Computed values

We ran r2SCAN on Au3Hf (space group Pmmn, #59) and found that its computed band-gap energy is 0.00 eV.
We ran HSE06 on BaNaSb (space group P-62m, #189) and found that its computed band-gap energy is 1.35 eV.
When Mg2Ni2Ga3Al (space group Cm) is calculated with r2SCAN, the computed band-gap energy is 0.00 eV.
We ran HSE06 on BiCl3 (space group P63/mmc) and found that its computed band-gap energy is 4.07 eV.
We ran r2SCAN+rVV10 on SnCd2Se4 (space group I-4, #82) and found that its computed band-gap energy is 1.19 eV.
We ran HSE06 on MgLiH3 (space group Pna21, #33) and found that its computed band-gap energy is 4.89 eV.
We ran HSE06 on BiPb2I (space group R-3m, #166) and found that its computed band-gap energy is 0.00 eV.
When CdAl2Se4 (I-4) is measured, the optical gap is 2.95 eV (assuming a direct transition, at room temperature, by optical transmittance and reflectance, on a single crystal). When spinel cadmium aluminum selenide is calculated with an optimally tuned hybrid with spin-orbit coupling, the computed band-gap energy is 2.80 eV.
We ran r2SCAN+rVV10 on BaTeI (space group P4/nmm, #129) and found that its computed band-gap energy is 0.00 eV.
When GaPN2 (space group Pc) is calculated with DD-RSH-CAM with spin-orbit coupling, the computed band-gap energy is 3.81 eV.
When Rb6(TeO3)TeF2 (space group R3m) is calculated with an optimally tuned hybrid with spin-orbit coupling, the computed band-gap energy is 4.23 eV.
We ran HSE06 on lithium dititanate (Li2Ti2O5) (space group Ccc2, #37) and found that its computed band-gap energy is 5.63 eV.
When Lu2PClF (space group P-3m1, #164) is calculated with r2SCAN+rVV10, the computed band-gap energy is 0.00 eV.
When KBC4N4 (space group I41/a, #88) is calculated with r2SCAN+rVV10, the computed band-gap energy is 6.56 eV.
We ran DD-r2SCANH on Na2KBN2 (space group I4/mmm, #139) and found that its computed band-gap energy is 4.60 eV.
When AgBiC2O6 (space group R-3, #148) is calculated with HSE06 with spin-orbit coupling, the computed band-gap energy is 3.66 eV.
We ran HSE06 on NbY2O4N (space group Pnma, #62) and found that its computed band-gap energy is 3.90 eV.
We ran r2SCAN on Ru2TcY3 (space group P-3m1, #164) and found that its computed band-gap energy is 0.00 eV.
When TaSbBrF7 (space group P1, #1) is calculated with HSE06, the computed band-gap energy is 5.01 eV.
We ran HSE06 on GaZn2CuS4 (space group I-4, #82) and found that its computed band-gap energy is 2.46 eV.
We ran r2SCAN on Ir2AlGe2 (space group P-3m1) and found that its computed band-gap energy is 0.00 eV.
Measurements on Cs2PtCl6 (Fm-3m) find an optical gap of 2.16 eV (powder). When vacancy-ordered double perovskite cesium hexachloroplatinate is calculated with HSE06, the computed band-gap energy is 3.31 eV.
When ThCO4 (space group I41/amd, #141) is calculated with HSE06, the computed band-gap energy is 5.84 eV.
When strontium bromide (SrBr2) (space group Pmn21, #31) is calculated with r2SCAN, the computed band-gap energy is 4.88 eV.
We ran r2SCAN on CdSnF6 (space group R-3) and found that its computed band-gap energy is 4.84 eV.
When TaLiN2 (space group P-6m2, #187) is calculated with HSE06, the computed band-gap energy is 0.00 eV.
Measurements on PdO (P42/mmc) find a band gap of 1.0 eV. We ran r2SCAN on tetragonal palladium oxide and found that its computed band-gap energy is 0.00 eV.
When SnTiBa2O6 (space group Fm-3m, #225) is calculated with HSE06, the computed band-gap energy is 4.58 eV.
When AlScGe (space group Cmcm, #63) is calculated with PBEsol, the computed band-gap energy is 0.00 eV.
Experimentally, BP (zinc blende, F-43m) has a band gap of 2.0 eV. We ran HSE06 on wurtzite boron phosphide (space group P63mc, #186) and found that its computed band-gap energy is 1.68 eV.
When La2MgSi2Te2 (space group R-3m) is calculated with r2SCAN, the computed band-gap energy is 0.00 eV.
When MgAgAlSb2 (space group P-4m2) is calculated with HSE06, the computed band-gap energy is 0.00 eV.